Computed values

At the PBEsol level, ZnIn2Se4 in I-4 shows a total energy with respect to the Aem2 structure of -10.19 meV atom⁻¹.

According to PBE0, MgGeZnO3 in P3m1 (on the lattice of MgCdZnO3) has a computed minimum direct band gap of 2.716 eV.

According to rSCAN, LiIrF6 in R-3 has a magnetization M of 0.25 μB per atom.

At the PBE+D3(BJ) level, BiPF₁₀ in P1̄, #2 shows a ΔHf of -2.11 eV per atom.

According to LDA, NaPF6 in Fm-3m has a mean atomic volume of 13.9 Å^3/atom. When it is measured, the volume is 13.79 Å³/atom (diffraction).

According to PBE, Lu₂Ge₂O₅ in P3̄m1, #164 (pressurized to 1.5 GPa) has a lattice constant a of 3.390 angstrom, an average nearest-neighbor distance ⟨dNN⟩ of 2.264 angstrom, a shortest center-to-vertex distance in the Ge coordination polyhedron of 2.389 angstrom and a longest Ge–X distance (X = first-shell neighbor) of 2.414 angstrom.

According to optB88-vdW, PtHgIn in P3m1, #156 (ordering with P3m1 symmetry, 67% of pairs unlike) has a mean atomic volume of 23.2 Å^3/atom.

According to PBEsol, GaAl2N3 in P3m1 (+1% biaxial strain in the (0001) plane, other dimensions held) has an average nearest-neighbor distance ⟨dNN⟩ of 1.916 angstrom, a shortest center-to-vertex distance in the Al coordination polyhedron of 1.907 angstrom and a longest Al–X distance (X = first-shell neighbor) of 1.918 angstrom.

According to r2SCAN, CuAlSiSe₄ in Ama2, #40 (remark: doubtful: it includes the strain energy of another functional's geometry) has a relative energy vs. I4̄ ordering of 151.5 meV atom⁻¹.

At the PBE+D3(BJ) level, CdHgSTe in P3m1, #156 (uniaxial strain ∥ [0001]: -0.5%) shows a mean atomic volume of 30.0 Å^3/atom.

According to HSEsol, Pt2NCl in P-4m2 (on the lattice of Pt2NBr) (remark: doubtful: the step to a band edge, which was taken from another method's bands, may not hold here) has a computed energy band gap of 0.00 eV.

At the HSE06@PBE level, In3GaSe2S2 in P3m1 (-1.5% biaxial strain in the (0001) plane) shows a computed minimum direct band gap of 1.550 eV.

According to PET-MAD-S 1.6 (machine-learned potential), GaAlP2 in P3m1 (+0.8% uniaxial strain along [0001]) has a mean atomic volume of 20.5 Å^3/atom.

According to HSE06, wolframite-type scandium tantalate in P2/c, #13 has a computed energy band gap of 5.76 eV.

At the PBEsol level, HfCuGe in I4/mmm, #139 shows a computed energy band gap of 0.00 eV.

At the PBE level, Fe₈Co₇Ni in P4/mmm, #123 (pressurized to 9 GPa) (remark: doubtful) shows a DOS within ~0.4 eV of EF of 0.828 states/eV per atom and a near-EF spin polarization of -59.23 %.

At the AM05 level, CoAg₃ in R3̄m, #166 shows a ΔHf of 0.26 eV per atom.

According to LDA, AlNbAs₂Cl₂ in P2/m, #10 (constrained to the AlNbAs₂Br₂ lattice) has a DOS within ~0.2 eV of EF of 0.500 states/eV per atom.

At the r2SCAN level, MgPb₃O₄ in I4mm, #107 (remark: doubtful: it includes the strain energy of another functional's geometry) shows a ΔHf of -1.60 eV per atom.

At the revPBE level, CuAuNiGa in F4̄3m, #216 shows a DOS within ~0.2 eV of EF of 0.458 states/eV per atom and an average vF of 7.630 10⁵ m/s.

At the SevenNet-l3i5 (machine-learned potential) level, ordered ZnS₀.₅Se₀.₅ in P4̄m2, #115 shows a lowest ω_opt(Γ) (< 0 if imaginary) of 78.31 cm⁻¹.

At the rev-vdW-DF2 level, W₂Mo₂Se₅Te₃ in P3m1, #156 (uniaxial strain ∥ [112̄0]: -3%) shows a mean atomic volume of 21.9 Å^3/atom.

At the r2SCAN level, PdAuAgBi in R-3m (at 20 GPa) shows a mean atomic volume of 16.9 Å^3/atom.

According to LDA, a free-standing 2D crystal of indium monotelluride (InTe) has a lowest ω_opt(Γ) (< 0 if imaginary) of 32.43 cm⁻¹.